| compound | symmetry | system | theory | result | observed |
|---|---|---|---|---|---|
| CrRh4 | I4/m | -1% uniaxial strain along [100] | r2SCAN+rVV10 | magnetization M 0.35 Bohr magnetons per atom | - |
| hexagonal InCl | P63/mmc | - | DFT-PBEsol | cell volume per atom 38.1 Å3/atom | InCl (P213): volume = 29.56 Å³/atom (diffraction) |
| rhombohedral ordered Sn0.5Ge0.5S0.25Te0.75 | R3m | - | PET-OMat-S (machine-learned potential) | bulk modulus K 30 GPa | - |
| trigonal ordered In0.5Al0.5P0.5As0.5 | P3m1 | under uniaxial strain of -4.5% in the [1-100] direction | DSH | calculated E_g 1.78 eV | - |
| rhombohedral MgI2 | R-3m | - | HSEsol | calculated E_g 4.15 eV | - |
| BeZn5S4Se2 | P3m1 | - | DFT (r2SCAN) | reciprocal of the direction-averaged inverse hole effective mass 0.460 mₑ | - |
| rhombohedral VMo6 | R-3m | - | vdW-DF-cx | DOS near E_F (about ±0.2 eV) 0.529 states/eV per atom | - |
| orthorhombic LaCoO3 | Imma | keeping the LaAlO3 lattice | DFT-PBEsol | nearest-neighbor distance averaged over all atoms 2.004 angstrom; average nearest-neighbor distance at the 6-coordinate Co site 1.909 angstrom | - |